compound  symmetry  system  observed  functional  remark  result
In2Ga2AlSb5  C2  lead dopant on a gallium site (site 2 of 2), substituted fraction x = 1/6  -  DFT-r2SCAN  -  cell length a 6.367 angstrom; unit cell dimension b 31.87 angstrom; lattice parameter c 4.506 angstrom; mean dopant–neighbour distance over the 4 closest atoms 2.962 angstrom; volumetric strain based on volume per atom 2.737 %
Ta2NbGe6  C222  -  -  PW91  -  D(E) averaged from about 0.4 eV below to about 0.4 eV above E_F 0.344 states/eV per atom
Cd3Hg2STe4  Cm  -  -  revTPSS  doubtful: it includes the strain energy of another functional's geometry  formation energy per atom -0.25 eV/atom
GaAl2N3  Cmc2_1  neutral missing nitrogen atom (next to 4 Al), 24-atom host supercell  -  DFT-PBE  doubtful  net spin magnetisation per cell 0.466 Bohr magnetons; highest spin magnetic moment among all atomic sites 0.028 Bohr magnetons
In3GaSe2S2  Pm  -  -  DFT (LDA)  doubtful: it includes the strain energy of another functional's geometry  In3GaSe4–In3GaS4 mixing energy (Pm endmembers as reference) 5.998 meV atom⁻¹
TaW2N3  P-62c  (10-10) surface, 4.3 Å film  -  DFT-PBEsol  -  WF 4.09 eV
ZrNCl  R-3m  sheet, 2 layers  -  PBE+D3(BJ)  -  cleavage energy 0.29 J/m2
TiCo2Hg  Fm-3m  (110) surface, 8.6 Å film  -  DFT-PBE  -  calculated electronic band gap 0.00 eV
ZrCuSi2(100) surface  P4/nmm  thickness t = 3.7 Å  -  DFT-PBEsol  -  WF 4.69 eV
CsKMnH6  F-43m  -  -  AM05  -  highest spin magnetic moment among all atomic sites 3.067 Bohr magnetons
GeSi2(11-20) surface  P3m1  5.9 Å thick hydrogen-passivated film  -  DFT (LDA)  doubtful: it includes the strain energy of another functional's geometry  surface energy referenced to the bulk and molecular H2 0.145 J/m2
β-Sn3N4(0001) surface  P6_3/m  thickness t = 5.2 Å  Sn3N4 (Fd-3m): ionisation energy 5.9 eV (film)  DFT-HSE06  -  valence band maximum below the vacuum level 6.33 eV